Simulation summary

DFT-PBEsol gives Ba2 O6 Ti1 Zr1 (space group Fm-3m, no. 225) ((001) plane strained biaxially by +2%, remaining dimensions unchanged) (remark: without LO-TO splitting) an ω_max(Γ) of 735 cm^-1. SevenNet-0 (machine-learned potential) predicts that Au3 Ir1 N1 (space group Pm-3m, no. 221) (remark: without LO-TO splitting) has an ω_max(Γ) of 235 cm^-1. DFT (r2SCAN) predicts that As2 Nb3 P2 Ta1 (space group Pmm2, no. 25) (remark: without LO-TO splitting) has an ω_max(Γ) of 378 cm^-1. DFT (LDA) predicts that α-alane (AlH3) ((0001) plane strained biaxially by -2.4%, remaining dimensions unchanged) (remark: without LO-TO splitting) has an ω_max(Γ) of 1901 cm^-1. DFT-PBE gives Cd2 Mg1 S3 (space group I-4m2, no. 119) (remark: without LO-TO splitting) an ω_max(Γ) of 337 cm^-1. SevenNet-l3i5 (machine-learned potential) gives wurtzite HgTe (space group P6_3mc, no. 186) ((11-20) plane strained biaxially by +2.4%, remaining dimensions unchanged) (remark: without LO-TO splitting) an ω_max(Γ) of 119 cm^-1. When HgTe (zinc blende, F-43m) is measured, the highest zone-centre phonon is 116 cm⁻¹ (film, 1.5 K, resonant Raman scattering). CHGNet 0.3.0 (machine-learned potential) gives a 2D sheet of Cd1 I2 (remark: without LO-TO splitting) an ω_max(Γ) of 110 cm^-1. PET-OMat-S (machine-learned potential) predicts that Ir1 Ni1 Ru1 (space group P3m1, no. 156) (remark: without LO-TO splitting) has an ω_max(Γ) of 245 cm^-1. MACE-MPA-0 (machine-learned potential) gives Fe1 La2 O6 V1 (space group P4/mmm, no. 123) (remark: without LO-TO splitting) an ω_max(Γ) of 590 cm^-1. PET-OMAD-S (machine-learned potential) predicts that VZr2N3 (space group P-3m1) (remark: without LO-TO splitting) has an ω_max(Γ) of 571 cm^-1. GFN1-xTB (tight binding) gives Al3P2As (space group P3m1) (+1.5% uniaxial strain along [0001]) (remark: without LO-TO splitting) an ω_max(Γ) of 401 cm^-1. DFT (LDA) predicts that rock-salt HfN (lattice fixed to that of ScN) (remark: without LO-TO splitting) has an ω_max(Γ) of 537 cm^-1. PET-OMAD-S (machine-learned potential) gives GeSn5N8 (space group F-43m) (remark: without LO-TO splitting) an ω_max(Γ) of 759 cm^-1. MACE-MPA-0 (machine-learned potential) predicts that Co4 Ga1 Mn2 Sn1 (space group R-3m, no. 166) (remark: without LO-TO splitting) has an ω_max(Γ) of 238 cm^-1. DFT-PBEsol gives O3 Pb1 Zr1 (space group P4mm, no. 99) (remark: without LO-TO splitting) an ω_max(Γ) of 554 cm^-1. MACE-MPA-0 (machine-learned potential) gives Co1 Ru1 Si4 (space group P4/mmm, no. 123) (remark: without LO-TO splitting) an ω_max(Γ) of 343 cm^-1.